First-principles data

MgO [Fm-3m], neutral Mg vacancy, 32-atom cell, O-rich | r²SCAN+rVV10 | formation energy: 3.21 eV
Bi3SbO4Br4, sheet | PBEsol (remark: doubtful) | conduction band minimum below the vacuum level: 4.70 eV
CuCo [P2/m, No. 10] | PBE | near-Fermi-level density of states (DOS, window half-width ≈ 0.2 eV): 0.866 states/eV per atom | degree of spin polarisation around EF: -61.11 % | largest on-site spin moment: 1.551 μ_B
Ge3SSeTe [P3m1], (11-20) surface, 7.9 Å film | HSE06 (remark: doubtful: the cells may differ in a second way, such as a distortion that only some of them made, so their differences needn't come from the stated change) | theoretical bandgap: 1.14 eV
FeB-type HfSi [Pnma], (001) surface, 5.2 Å film | revPBE | near-Fermi-level density of states (DOS, window half-width ≈ 0.2 eV): 0.903 states/eV per atom
fergusonite TaLuO4 [C2/c, No. 15] | SevenNet-0 (machine-learned potential) | V/N: 12.0 Å^3/atom [observed: TaLuO4 (P2/c): volume 11.92 Å³/atom (diffraction)]
In2Pt10AsP [Pmmm, No. 47], gallium incorporated on the platinum sublattice (Ga_{Pt}) (site 5 of 5), dopant: Ga, 10% | PBE | near-Fermi-level density of states (DOS, window half-width ≈ 0.4 eV): 0.333 states/eV per atom
(11-20) EuGe2-type SrGe2 surface, d_slab = 8.4 Å | PBE | work function: 3.54 eV
4H-ZnS | PBEsol | lattice parameter a: 3.787 Å | lattice parameter c: 12.39 Å [observed: a = 3.82, c = 12.48 Å (4H)]
(100) Pt3W surface [I4/mmm, No. 139], d_slab = 5.9 Å | PBE | average nearest-neighbor distance ⟨dNN⟩: 2.705 Å | separation of the film's two opposite outermost atomic planes: 3.937 Å | minimum nearest-neighbour distance: 2.699 Å
tetragonal MoMgSr2O6 | CHGNet 0.3.0 (machine-learned potential) | V/N: 12.8 Å^3/atom [observed: MoMgSr2O6 (P-1): volume 12.27 Å³/atom (diffraction)]
InB2N3 [Cmc21] | PBEsol | volumetric mass density: 6.071 g/cm^3 | average nearest-neighbor distance ⟨dNN⟩: 1.685 Å | lattice parameter a: 8.689 Å | cell length b: 4.955 Å | lattice parameter c: 4.535 Å | mean separation ⟨d⟩ between indium and its 4 closest neighbors: 2.141 Å
SnTaS2Se2 [Pm, No. 6], atomically thin sheet, 1L | r²SCAN+D3(BJ) | cleaving energy: 0.32 J/m²
CaZn2Sb2, (10-11) film, about 14 Å thick | PBE | lattice parameter a: 4.491 Å | cell length b: 16.85 Å | average nearest-neighbor distance ⟨dNN⟩: 2.770 Å | separation of the outermost nuclei along the surface normal: 11.12 Å
Zn7CdS8 [P3m1, No. 156], phosphorus incorporated on the sulfur sublattice (P_{S}) (site 3 of 8), dopant: P, 12.5% | PBE (remark: doubtful) | total magnetic moment per cell: 0.130 μ_B | largest on-site spin moment: 0.048 μ_B
Hf4C3N [R-3m, No. 166], chlorine incorporated on the carbon sublattice (Cl_{C}) (site 2 of 2), 1 out of 12 | PBE | near-Fermi-level density of states (DOS, window half-width ≈ 0.4 eV): 0.234 states/eV per atom
ilmenite-type LiTaO3 [R-3], (11-20) surface, 7.9 Å film | HSE06@PBE | ionization potential: 8.17 eV
KBiF6 [Ia-3] | PBE0@PBE | theoretical E_LUMO − E_HOMO: 5.779 eV
ZrSeTe [P3m1, No. 156], neutral selenium self-interstitial (Se_{i}), supercell size: 27 atoms | PBE+D3(BJ) | near-Fermi-level density of states (DOS, window half-width ≈ 0.4 eV): 0.367 states/eV per atom
rutile NiF2 [P42/mnm], Li substituting for Ni, 1 in 8 | BLYP (remark: not the ground state) | total magnetic moment per cell: 14.98 μ_B | largest on-site spin moment: 1.793 μ_B
Bi2K [Fd-3m, No. 227] | LDA (remark: doubtful: the k-mesh, or the interpolation on it, may be too coarse) | near-Fermi-level density of states (DOS, window half-width ≈ 0.4 eV): 0.294 states/eV per atom
Ba2N2C2S2ICl [Pm] | PBEsol | volumetric mass density: 3.712 g/cm^3 | average nearest-neighbor distance ⟨dNN⟩: 2.020 Å | lattice parameter a: 6.099 Å | cell length b: 4.608 Å | lattice parameter c: 8.952 Å | ∠(a, c) of the conventional cell: 100.3 degrees
Nb2LuYO8 [P1, No. 1] | PBE | theoretical bandgap: 2.87 eV
SnPS3 [R-3, No. 148], atomically thin sheet, 1L | rev-vdW-DF2 | average electron effective mass: 0.77 m_0